First-principles data

Crystal & Symmetry & Case & Theory & Result & observed \\
\hline
rhombohedral Sn3Si2 & R-3m & (0001) biaxial strain, ε = -2% & r²SCAN & lattice constant a 4.241 Å; lattice constant c 53.66 Å; density 4.915 g/cm³; mean distance to the nearest neighbour 2.542 Å; shortest distance from Si to its first shell of neighbours 2.346 Å; longest distance from Si to its first shell of neighbours 2.601 Å & - \\
cubic AgBC4N4 (silver tetracyanoborate) & P-43m & pressurized to 1.5 GPa & HSE06 & lattice constant a 5.705 Å; density 1.992 g/cm³; mean distance to the nearest neighbour 1.298 Å; shortest distance from B to its first shell of neighbours 1.573 Å; longest distance from B to its first shell of neighbours 1.573 Å; change in volume -3.990 % & AgBC4N4 (P-43m) at ambient pressure: a = 5.732 Å (single crystal, single-crystal X-ray diffraction); AgBC4N4 (cubic, P-43m) at ambient pressure: density 1.964 g/cm³ (X-ray density) \\
CrPt2Ag & P4/mmm & - & r²SCAN & lattice constant a 2.796 Å; lattice constant c 7.786 Å; density 15.01 g/cm³; mean distance to the nearest neighbour 2.690 Å & - \\
triclinic Ba3CaW2O6F8 & P1 & - & r²SCAN & lattice constant a 7.057 Å; lattice constant b 7.217 Å; lattice constant c 7.395 Å; density 5.916 g/cm³; mean distance to the nearest neighbour 2.129 Å & - \\